We ran PBEsol on the bismuth oxide BiO2 [No. 15] (-0.8% uniaxial deformation along [100]) and found that its strain energy per atom is 0.405 meV per atom and its uniaxial stress (+ tensile, − compressive) is -1.152 GPa. When Ca2RhNiGe2 [P-4m2] is calculated with PET-OMat-S (machine-learned potential), the B_0 is 59 GPa. When AuIn3As2Te2 [No. 115] (at 2 GPa) is calculated with r2SCAN, the ΔV/V_0 is -3.416 %. When AlB3P3As [No. 6] is calculated with SevenNet-l3i5 (machine-learned potential), the B_0 is 127 GPa. We ran HSE06 on TaCoPtZn intermetallic [No. 119] and found that its enthalpy of formation is -0.36 eV atom⁻¹. When Sr2CuO2Br [R-3m] is calculated with PBEsol, the B_0 is 53 GPa. We ran r2SCAN on the indium gallium aluminum antimonide InGa5AlSb7 [No. 160] and found that its density is 5.342 g/cc, its nearest-neighbor distance averaged over all atoms is 2.667 Å, its a-axis length is 4.386 Å, its c lattice constant is 75.17 Å and its average of the 4 shortest interatomic distances from the Sb site is 2.686 Å. When the lanthanum yttrium copper sulfide LaYCu2S4 [No. 164] is calculated with r2SCAN, the average high-frequency dielectric constant is 5.101, the zero-frequency electronic refractive index (directional average) is 2.259 and the birefringence Δn (n_e − n_o) is 0.193. We ran optB88-vdW on Ti [No. 191] (+1.5% uniaxial deformation along [0001]) and found that its average DOS within approximately ±0.2 eV of the Fermi level is 1.068 states/eV per atom, its average electron speed at the Fermi level is 2.294 10⁵ m/s, its strain energy per atom is 2.454 meV per atom and its uniaxial stress (+ tensile, − compressive) is 3.180 GPa. When the lithium silver chloride LiAgCl2 [No. 115] is calculated with r2SCAN, the enthalpy of formation is -1.32 eV atom⁻¹. When TlSbF4 [No. 5] ((001) in-plane biaxial strain of +1%) is calculated with PBEsol (remark: doubtful: it relaxed to a cell whose proportions differ from the given one's by over 8%), the volume per atom is 19.7 Å^3/atom. In experiments on unstrained TlSbF4 (P21/c), the volume is 18.04 Å³/atom (diffraction). We ran r2SCAN on the magnesium zinc oxide Mg3Zn4O7 [No. 160] (under biaxial strain of +3% in the (0001) plane, other dimensions fixed) and found that its lowest zone-center optical phonon frequency (negative if imaginary) is 50.92 cm⁻¹, its average high-frequency dielectric constant is 3.698 and its zero-frequency electronic refractive index (directional average) is 1.923. When HfZn intermetallic [No. 129] is calculated with PBEsol, the enthalpy of formation is -0.16 eV atom⁻¹. When InGa3N3As [No. 8] ((010) in-plane biaxial strain of +3%) is calculated with r2SCAN, the a-axis length is 11.63 Å, the lattice parameter b is 3.399 Å, the c lattice constant is 6.287 Å, the density is 5.982 g/cc, the nearest-neighbor distance averaged over all atoms is 2.064 Å and the minimum first-shell distance around As is 2.365 Å. We ran MS-PBEl on ScSe [P-6m2] and found that its average DOS within approximately ±0.2 eV of the Fermi level is 1.332 states/eV per atom, its average electron speed at the Fermi level is 2.421 10⁵ m/s and its structural energy difference relative to the P63/mmc form is 89.21 meV per atom. When MgCo2Al3 intermetallic [No. 123] (lattice parameters set to MgRu2Al3 values) is calculated with r2SCAN, the (ρλ)_avg over directions is 18.55 10⁻¹⁶ Ω m², the ρλ figure of merit for basal-plane transport is 17.59 10⁻¹⁶ Ω m² and the ρλ along the c-axis is 20.81 10⁻¹⁶ Ω m².